DFT results

SCAN gives Cl<sub>6</sub>In<sub>2</sub>KY [R3, No. 146] (sheared by +4.5% between the [1-100] and [0001] axes) (remark: doubtful) a hole effective mass m<sub>h</sub>* harmonically averaged over directions of 4.032 m₀.

HSEsol+SOC predicts that Al<sub>5</sub>NbNiRu<sub>5</sub> [I-4m2, No. 119] has a theoretical E<sub>g</sub> of 0.0 eV.

Measurements on Mn23C6 (Fm-3m) at ambient pressure find a volume of 10.25 Å³/atom (298 K, diffraction). CHGNet 0.3.0 (machine-learned potential) predicts that Mn23C6 [Fm-3m] (at 6 GPa) has an average volume per atom of 9 Å3/atom.

PET-OMat-S (machine-learned potential) gives Co6PtNi [C2/m] (-1.2% uniaxial strain along [100]) an average volume per atom of 11 Å3/atom.

GGA-PBEsol predicts that Mo<sub>2</sub>Ti<sub>2</sub>V [R-3m, No. 166] has a DOS within ~0.2 eV of E<sub>F</sub> of 1.267 states/eV per atom, a shear modulus (VRH average) of 53.47 GPa, an E<sub>Hill</sub> of 146.2 GPa, a C11 of 248.2 GPa, a C12 of 155.7 GPa and a C13 of 142.5 GPa.

rigid-ion Morse (force field) gives O<sub>8</sub>SrZn<sub>7</sub> [P3m1, No. 156] an average volume per atom of 13 Å3/atom.

GGA-PBEsol predicts that Sc4Mn2Fe2Si3Ge [Pm] (-3% biaxial strain in the (010) plane) has a total magnetic moment per atom of 0.4 μ_B/atom.

GGA-PBEsol predicts that GePPd<sub>5</sub> [P4/mmm, No. 123] (using the Pd<sub>5</sub>SnP cell parameters) has a compression modulus of 146 GPa.

r²SCAN predicts that Fe<sub>2</sub>Hf<sub>3</sub>Si<sub>4</sub> [C2/m, No. 12] has a formation energy from the elements of -0.6 eV per atom.

MS1 gives Au<sub>2</sub>CdZn [I4/mmm, No. 139] (remark: doubtful: it relaxed to a cell whose proportions differ from the given one's by over 8%) a formation energy from the elements of -0.2 eV per atom.

GGA-PBEsol gives dibarium ferrite [P4/mmm, No. 123] (parallel spins) an average volume per atom of 13 Å3/atom.

GGA-PBEsol predicts that triclinic Ba2BiHfO6 [P-1] (ε_biax = -2.4% in the (010) plane, all other strains zero) has a DOS within ~0.2 eV of E<sub>F</sub> of 0.239 states/eV per atom, an energy difference ΔE with respect to the unstrained lattice of 18.70 meV/atom and an average in-plane normal stress (+ tensile, − compressive) of -8.179 GPa.

r²SCAN+rVV10 gives AlCoCu [I4mm, No. 107] (at p = 8 GPa) an average volume per atom of 11 Å3/atom.

r²SCAN predicts that Cs2NaRhF6 [Fm-3m] has a median ħω of optical transitions of 13.05 eV.

PET-OMat-S (machine-learned potential) predicts that BaEuCu2Se2F2 [P4mm] (+1% biaxial strain in the (001) plane) has an average volume per atom of 20 Å3/atom.

r²SCAN predicts that MgS<sub>4</sub>Sn<sub>3</sub> [Pm-3m, No. 221] has an average volume per atom of 23 Å3/atom.

GGA-PBEsol gives C<sub>2</sub>CaO<sub>6</sub>Pb [R-3, No. 148] a CBM effective mass of 1.19 m₀.

GGA-PBEsol gives GaSiV<sub>2</sub> [P6<sub>3</sub>/mmc, No. 194] a compression modulus of 137 GPa.

GFN1-xTB (tight binding) gives 1T-titanium disulfide (+2% strain applied along the [0001] axis) (remark: doubtful: it relaxed to a cell whose proportions differ from the given one's by over 8%) a DOS within ~0.2 eV of E<sub>F</sub> of 1.580 states/eV per atom, an average band velocity magnitude at E<sub>F</sub> of 0.495 10⁵ m/s, an energy difference ΔE with respect to the unstrained lattice of 0.847 meV/atom and a tension-positive uniaxial stress of 1.204 GPa.

r²SCAN predicts that CrFeO<sub>6</sub>Sr<sub>4</sub> [C2/m, No. 12] (-1.6% strain applied along the [001] axis) has a total magnetic moment per atom of 0.0 μ_B/atom.

r²SCAN gives Te<sub>4</sub>V<sub>3</sub> [R-3, No. 148] a formation energy from the elements of -0.4 eV per atom.

As measured, C10H3Br2Cl2IN2 (P1) has a volume of 16.71 Å³/atom (110 K, diffraction). SevenNet-0+D3(BJ) (machine-learned potential) predicts that C<sub>10</sub>H<sub>3</sub>Br<sub>2</sub>Cl<sub>2</sub>IN<sub>2</sub> [P1, No. 1] has an average volume per atom of 17 Å3/atom.

vdW-DF2 predicts that tetragonal bismuth oxybromide (remark: doubtful) has a hole effective mass m<sub>h</sub>* harmonically averaged over directions of 1.071 m₀.

GGA-PBEsol predicts that MnO<sub>4</sub>Ti [P2<sub>1</sub>/c, No. 14] (biaxially strained by -2% in the (001) plane) has an average volume per atom of 9 Å3/atom.

r²SCAN+rVV10 gives Ru2Sn3Pb [Fmm2] a DOS within ~0.2 eV of E<sub>F</sub> of 0.658 states/eV per atom.

HSE06 gives BiLaO<sub>6</sub>Zn<sub>2</sub> [R-3, No. 148] (sheared by +5.4% between the [11-20] and [1-100] axes) (remark: doubtful) a hole effective mass m<sub>h</sub>* harmonically averaged over directions of 1.504 m₀.

rigid-ion Morse (force field) predicts that Cu<sub>2</sub>O<sub>2</sub>Sr [I4<sub>1</sub>/amd, No. 141] (biaxially strained by +1% in the (001) plane) (remark: doubtful: it relaxed to a cell whose proportions differ from the given one's by over 8%) has an energy difference ΔE with respect to the unstrained lattice of 0.778 meV/atom and an average in-plane normal stress (+ tensile, − compressive) of 0.891 GPa.

HLE17 predicts that 4Hc-TaSe2 [P63mc] (+1% biaxial strain in the (0001) plane) has a DOS within ~0.4 eV of E<sub>F</sub> of 0.723 states/eV per atom.

MACE-MPA-0 (machine-learned potential) gives Fe<sub>3</sub>Pd<sub>3</sub>Pt<sub>2</sub> [P-4m2, No. 115] (biaxially strained by +3% in the (001) plane) an energy difference ΔE with respect to the unstrained lattice of 15.84 meV/atom and an average in-plane normal stress (+ tensile, − compressive) of 5.383 GPa.

GGA-PBEsol predicts that FeGePb [Ima2, No. 46] has a total magnetic moment per atom of 0.5 μ_B/atom.

BEEF-vdW predicts that PdTa<sub>6</sub>V<sub>2</sub> [Immm, No. 71] (+0.5% strain applied along the [010] axis) has an average volume per atom of 17 Å3/atom.

MACE-MPA-0 (machine-learned potential) gives Mn<sub>6</sub>SiV<sub>5</sub> [Cmmm, No. 65] a softest optical mode frequency at q = 0 (negative if unstable) of 153.5 cm⁻¹.